Calculated properties

| formula | space group | system | functional | remark | result | experiment |
|---|---|---|---|---|---|---|
| indium phosphide (1 1 0) | - | 6.3 Å film | HSE06@PBE | - | E_vac − E_VBM 5.6 eV | ionisation energy = 5.77 eV (single crystal, (110) face, 1x1 surface) |
| YBiI6 | R3 | sheet, 2 layers | LDA | - | electron affinity 3.8 eV | - |
| Cd₂HgS₃ | P3m1 | Zn-for-Hg substitution (Zn_Hg) (site 2 of 2), 1 in 6 | MACE-MPA-0 (machine-learned potential) | - | substitution energy E_sub -1.3 eV | - |
| BaCaF₂Cl₂ | P4mm | S-for-F substitution (S_F), 1 in 8 | LDA | - | substitution energy E_sub 6.0 eV | - |
| Ti4Ni4SnGeSi2 | Pm | - | r2SCAN | - | average DOS within approximately ±0.4 eV of the Fermi level 0.516 states/eV per atom | - |
| PdTeSe (112̄0) | P3m1 | 9.8 Å film | BLYP | - | work function φ 4.4 eV | - |
| CdAl₄O₇ | C2/c | Hg-for-Al substitution (Hg_Al) (site 2 of 2), 12.5% Hg | r2SCAN | - | total magnetization of the cell 1 μ_B; maximum local spin moment 0.187 μ_B | - |
| WMoN | R3m | (11-20) surface, 7.2 Å film | PBEsol | - | γ_surf 3.2 J m⁻² | - |
| Ga₃Al₂P₅ (0 1 0) | Cm | 3.8 Å film | HSE06@PBE | - | electron affinity 3.5 eV | - |
| SnGeBi₂Sb₂Te₈ | C2/m | - | rev-vdW-DF2 | doubtful: the gap is so narrow that the bands may be inverted | me* 0.11 mₑ | - |
| TaAs2 | C2/m | neutral As vacancy (5-fold site), under -0.8% of biaxial strain in the (010) plane, 36-atom cell | PBEsol | - | average outward breathing displacement of the defect's nearest neighbours 0.026 Å; maximum host-atom displacement Δr_max 0.121 Å | - |
| GaAl₃PSbAs₂ | Pm | - | r2SCAN+rVV10 | doubtful: it includes the strain energy of another functional's geometry | mixing enthalpy with respect to Pm GaAl₃PAs₃ and Pm GaAl₃PSb₃ 28.03 meV per atom | - |
| bcc indium | - | - | RPBE | - | average DOS within approximately ±0.2 eV of the Fermi level 0.472 states/eV per atom; avg. Fermi velocity vF 14.71 10⁵ m/s | - |
| RuNi (1 0 0) | C2/m | 12.5 Å film | LDA | - | γ_surf 2.8 J m⁻² | - |
| orthorhombic GeS | Pnma | sheet, 1 layer | GLLB-SC | - | calculated minimum vertical band gap 3.034 eV | bulk GeS (Pnma): smallest direct gap = 1.7 eV (single crystal, 20 K, photoreflectance) |
| stannous fluoride | Fm3̄m | - | PBEsol | - | calculated minimum vertical band gap 3.317 eV | - |